First-principles data

With GGA-PBEsol, we obtain for Be13Ba (Fm-3c, no. 226) an enthalpy of formation of 0.03 eV atom⁻¹.

Calculations on Cu2TeS2 (C2/m, no. 12) with r2SCAN+rVV10, for the best-conducting or the mean polarisation (remark: above a zero of ε1 at 0.81 eV that is too damped to count) yield an energy of the lowest-lying plasmon mode for the most conducting or the mean polarization of 18.82 eV.

As measured, AuCu3 (Pm-3m) has a formation enthalpy of -29 kJ/mol, or -0.074 eV/atom (320 K). Calculations on L12 AuCu3 with r²SCAN yield an enthalpy of formation of -0.04 eV atom⁻¹.

With anisotropic Eliashberg theory in PBEsol, with spin-orbit coupling, we obtain for Ir3WTi4 (Im-3m, no. 229) an anisotropic Eliashberg Tc with SOC of 4.8 K.

Calculations on Al2Ca4Si2O11 (C2, no. 5) with r2SCAN+rVV10 yield a r2SCAN phonon thermal conductivity in the a direction at 300 K from Boltzmann transport theory of 4.00 W/mK, a lattice thermal cond. κ_latt ∥ b (T = 300 K, r2SCAN, Boltzmann eq.) of 3.35 W/mK, a r2SCAN BTE lattice thermal conductivity along c at 300 K of 3.86 W/mK, a cutoff MFP giving half of the total lattice thermal conductivity at 300 K by the BTE with the r2SCAN meta-GGA of 10.5 nm, an isotopically pure average lattice thermal conductivity at 300 K (r2SCAN, BTE) of 3.71 W/mK and a proportion of heat-carrying phonon scattering due to four-phonon interactions in an r2SCAN BTE calculation at 300 K of 12.5 %.

Calculations on the molybdenum(III) sulfide (10-1) surface (P2_1/m, no. 11) with r²SCAN yield a work function φ of 4.62 eV.

With r2SCAN+rVV10, we obtain for ZnCd2S3 (Imm2, no. 44) a κL along the highest-κ direction at 300 K (r2SCAN, BTE) of 10.31 W/mK.

Calculations on Y5Sb3 (P6_3/mcm, no. 193) with r2SCAN, from the optical spectrum yield a Drude plasma frequency of 2.52 eV.